DD-r2SCANH predicts that Ge-site Ru in cubic In₂Ge₂O₇ (1 in 8) has a calculated widest gap near the Fermi level of 3.041 eV, a calculated gap between filled and empty levels of 3.041 eV and a net spin moment of the cell of 2 μB. In the lab, undoped In2Ge2O7 (C2/m) shows a band gap of 4.43 eV. DD-RSH-CAM gives S substituting for O (next to 1 Nb) in InNbO4 (P2/c) (1 in 16) a calculated widest gap near the Fermi level of 4.754 eV and a calculated gap between filled and empty levels of 4.754 eV. hybrid DFT (HSE06) gives a neutral In monovacancy (site 2 of 3) in monoclinic In₃Al₂P₅ (Cm) (30-atom cell) (remark: doubtful: the moment doesn't fit the electron count, so bands are partly filled on this k-mesh) a calculated widest gap near the Fermi level of 1.259 eV, a calculated gap between filled and empty levels of 0.000 eV, a net spin moment of the cell of 2 μB and a largest spin moment on one atom of 0.461 μB. Measurements on In3Al2P5 (alloy, P63mc) find a band gap of 2.23 eV (nanostructure, 300 K, photoluminescence). DFT (r2SCAN) gives As substituting for N in NH4At (P-43m) (1 in 8) a calculated widest gap near the Fermi level of 3.019 eV and a calculated gap between filled and empty levels of 3.019 eV. hybrid DFT (HSE06) predicts that a neutral Br vacancy (site 1 of 2) in Sc7NiBr12 (R-3) (40-atom cell) (remark: doubtful) has a calculated widest gap near the Fermi level of 0.796 eV and a calculated gap between filled and empty levels of 0.796 eV. SCAN+rVV10 predicts that Al3B2P5 (R3m) has a calculated widest gap near the Fermi level of 1.205 eV and a calculated gap between filled and empty levels of 1.205 eV. HISS gives Cd-site Zn in hexagonal CdSe (1 in 18) a calculated widest gap near the Fermi level of 1.997 eV and a calculated gap between filled and empty levels of 1.997 eV. In experiments on undoped CdSe (wurtzite, P63mc), the band gap is 1.73 eV. hybrid DFT (HSE06) predicts that Cs2ScTlI6 (R-3) has a calculated widest gap near the Fermi level of 3.401 eV and a calculated gap between filled and empty levels of 3.401 eV. r2SCAN+D4 gives As substituting for Te (site 1 of 2) in CdZn3S2Te2 (P3m1) (1 in 8) (remark: doubtful: the moment doesn't fit the electron count, so bands are partly filled on this k-mesh) a calculated widest gap near the Fermi level of 0.653 eV and a calculated gap between filled and empty levels of 0.000 eV. PBEsol+U predicts that orthorhombic TaVO₅ (Pnma) has a calculated widest gap near the Fermi level of 2.264 eV and a calculated gap between filled and empty levels of 2.264 eV. vdW-DF2 gives Au substituting for In in wurtzite InP (P63mc) (1 in 18) a calculated widest gap near the Fermi level of 0.368 eV and a calculated gap between filled and empty levels of 0.000 eV. Experiment gives InP (P63mc) a band gap of 1.42 eV (nanostructure, 300 K, photoluminescence). r2SCAN+D3(BJ)-ATM gives CuSiO3 (Pmma) (remark: not the ground state) a calculated widest gap near the Fermi level of 1.433 eV and a calculated gap between filled and empty levels of 1.397 eV. In the lab, CuSiO3 (dehydrated dioptase, R-3) shows a band gap of 3.52 eV (powder, 300 K, UV-VIS reflectance). hybrid DFT (HSE06) gives tetragonal Ca₄Bi₂O (I4/mmm) a calculated widest gap near the Fermi level of 1.444 eV and a calculated gap between filled and empty levels of 1.444 eV. DFT (r2SCAN) predicts that a neutral Zn monovacancy (site 5 of 5) in rhombohedral BeCd₂Zn₅Te₈ (R3m) (48-atom cell) (remark: doubtful) has a calculated widest gap near the Fermi level of 1.234 eV. DFT (PBEsol) gives Ge-site Sn in monoclinic SrGeP₂O₈ (C2/m) (1 in 4) a calculated widest gap near the Fermi level of 4.122 eV and a calculated gap between filled and empty levels of 4.122 eV. r2SCAN+D4 predicts that Mg2HgZn2Se5 (Cm) has a calculated widest gap near the Fermi level of 1.056 eV and a calculated gap between filled and empty levels of 1.056 eV.